{"compound": "ordered In0.5Ga0.5P0.25As0.5Sb0.25", "space_group": "Pmm2", "system": "ε_[001] = +0.8%, uniaxial", "method": "PET-OMat-S (machine-learned potential)", "energy relative to the unstrained cell [meV/atom]": 0.270, "uniaxial stress, positive in tension [GPa]": 0.409}
{"compound": "Ba3ZrTi2O9", "space_group": "Cmmm", "system": "-1.6% uniaxial strain along [100]", "method": "DFT (PBE)", "longest distance from O to its first shell of neighbours [Å]": 2.114, "mean transverse strain [%]": 0.381}
{"compound": "MgBeZn2S4", "space_group": "R3m", "system": "ε_[1-100] = +1.2%, uniaxial", "method": "PET-MAD-S 1.6 (machine-learned potential)", "energy relative to the unstrained cell [meV/atom]": 0.669, "uniaxial stress, positive in tension [GPa]": 0.992}
{"compound": "CuZn", "space_group": "R-3m", "method": "SCAN", "remark": "doubtful: it includes the strain energy of another functional's geometry", "formation energy [eV per atom]": -0.06, "measured": "CuZn (β′, Pm-3m): formation enthalpy = -23.45 kJ/mol (298 K)"}
{"compound": "NiLiF3", "space_group": "Pm-3m", "method": "DFT (PBEsol)", "remark": "doubtful", "formation energy [eV per atom]": -1.88}
{"compound": "Mo2Fe", "space_group": "Fmmm", "system": "+3% uniaxial strain along [001], other dimensions held", "method": "DFT (PBE)", "net magnetic moment [μB per atom]": 0.72}
{"compound": "cubic perovskite sodium tantalate", "system": "ε_[001] = +1.5%, uniaxial", "method": "SevenNet-0+D3(BJ) (machine-learned potential)", "lowest optical phonon at the zone centre (negative if imaginary) [cm⁻¹]": -118.0}
{"compound": "Pb8Cd2S5Te5", "space_group": "Cm", "system": "+1% uniaxial strain along [100]", "method": "DFT (PBE)", "longest distance from Cd to its first shell of neighbours [Å]": 2.929, "mean transverse strain [%]": -0.158}
{"compound": "ordered Sn0.25Ge0.25Si0.5O2", "space_group": "P2/m", "method": "SevenNet-0 (machine-learned potential)", "shear modulus (Hill average) [GPa]": 134.7, "Young's modulus (Hill average) [GPa]": 341.5, "Poisson's ratio (Hill average)": 0.268, "longitudinal speed of sound in a polycrystal [km/s]": 8.839, "transverse speed of sound in a polycrystal [km/s]": 4.975, "elastic Debye temperature [K]": 776.7}
{"compound": "ordered Ga0.5Al0.5P0.25As0.75", "space_group": "Cm", "system": "ε_[100] = -2%, uniaxial", "method": "PBE+D4", "mean electron effective mass [electron masses]": 0.10}
{"compound": "Ga5AlP6", "space_group": "C222", "system": "biaxial ε∥ = -1.2%, (001) plane", "method": "GLLB-SC", "mean electron effective mass [electron masses]": 0.35}
{"compound": "ordered Ga0.5Al0.5P", "space_group": "Cm", "system": "biaxial ε∥ = -0.8%, (001) plane", "method": "DFT (PBEsol)", "longest distance from Ga to its first shell of neighbours [Å]": 2.356, "strain normal to the (001) plane [%]": 0.636}
{"compound": "DyCeFe2Si2", "space_group": "P4mm", "system": "-1% biaxial strain in the (001) plane", "method": "DFT (PBEsol)", "net magnetic moment [μB per atom]": 0.80}
{"compound": "KBe2BO3F2", "space_group": "R32", "system": "ε_[11-20] = -0.8%, uniaxial", "method": "mBJ", "mean electron effective mass [electron masses]": 0.69}
{"compound": "In3B3P4As2", "space_group": "Cm", "method": "DFT (PBE)", "volume [Å³ per atom]": 19.5}
{"compound": "beta-Si3N4", "space_group": "P63/m", "system": "started as P63/m", "method": "AM05", "remark": "doubtful: it includes the strain energy of another functional's geometry", "formation energy [eV per atom]": -1.15, "measured": "formation enthalpy = -828 kJ/mol (powder, 298.15 K, fluorine combustion calorimetry)"}
{"compound": "antifluorite rubidium sulfide", "space_group": "Fm-3m", "method": "CHGNet 0.3.0 (machine-learned potential)", "shear modulus (Hill average) [GPa]": 4.47, "Young's modulus (Hill average) [GPa]": 12.09, "elastic constant C11 [GPa]": 24.46, "elastic constant C12 [GPa]": 8.28, "elastic constant C44 [GPa]": 2.94, "Poisson's ratio (Hill average)": 0.353}
{"compound": "Mn9InGa2", "space_group": "P-62m", "system": "biaxial ε∥ = -1%, (0001) plane", "method": "DFT-LDA", "net magnetic moment [μB per atom]": 0.29}
{"compound": "LuHf2NbO8", "space_group": "Cmm2", "method": "DFT-LDA", "hole mass (harmonic mean over directions) [m_e]": 2.671}
{"compound": "K2PtH4", "space_group": "I4/mmm", "system": "-2.4% axial strain along [100] at fixed cross-section", "method": "DFT (PBEsol)", "energy relative to the unstrained cell [meV/atom]": 1.105, "uniaxial stress, positive in tension [GPa]": -0.657}
{"compound": "Sn5C3Ge2", "space_group": "R3m", "method": "DFT-LDA", "remark": "doubtful", "density of states within about 0.2 eV of the Fermi level [states/eV per atom]": 0.285}
{"compound": "InAl2P3", "space_group": "P3m1", "system": "ε_[1-100] = -1%, uniaxial", "method": "LAK", "volume [Å³ per atom]": 22.5}
{"compound": "Ga2AlAs3", "space_group": "I-4m2", "method": "PBE+D3(BJ)", "volume [Å³ per atom]": 23.0}
{"compound": "SnCSi2O8", "space_group": "C2", "method": "MACE-MPA-0 (machine-learned potential)", "bulk modulus [GPa]": 33}
{"compound": "MnFeB8", "space_group": "C2/m", "system": "on the lattice of MoFeB8", "method": "PBE+rVV10L", "calculated band gap [eV]": 0.00}
{"compound": "MgAl2TiO6", "space_group": "P4/mmm", "method": "SCAN", "hole mass (harmonic mean over directions) [m_e]": 0.700}
{"compound": "1T-rhodium ditelluride", "method": "PBE+D3(BJ)", "density [g/cm³]": 8.530, "mean distance to the nearest neighbour [Å]": 2.646, "lattice constant a [Å]": 3.910, "lattice constant c [Å]": 5.265, "mean distance from the Rh site to its 6 nearest neighbours [Å]": 2.646, "measured": "density = 8.26 g/cm³ (X-ray density), a = 3.92, c = 5.41 Å (CdI2 type, high-temperature)"}
{"compound": "AlBN2", "space_group": "P3m1", "system": "ε_[0001] = +1.2%, uniaxial", "method": "PBE0@PBE", "calculated band gap [eV]": 6.02}
{"compound": "InGa5N6", "space_group": "Cm", "system": "+3% uniaxial strain along [001]", "method": "HSE06@PBE", "calculated smallest direct gap [eV]": 2.129}
{"compound": "wurtzite indium phosphide", "space_group": "P63mc", "method": "GW (G₀W₀@LDA)", "calculated band gap [eV]": 1.20, "measured": "InP (P63mc): band gap = 1.42 eV (nanostructure, 300 K, photoluminescence)"}
{"compound": "ordered Ta0.5Nb0.5N", "space_group": "P-6m2", "system": "P-6m2 chemical order, 25% hetero-pairs", "method": "WC", "remark": "doubtful: it includes the strain energy of another functional's geometry", "energy relative to the P-3m1 order with 25% unlike pairs [meV/atom]": 0.289}
{"compound": "ordered RbTa0.5Nb0.5O3", "space_group": "Pmm2", "system": "under 10 GPa", "method": "DFT (PBEsol)", "remark": "doubtful", "hole mass (harmonic mean over directions) [m_e]": 1.363}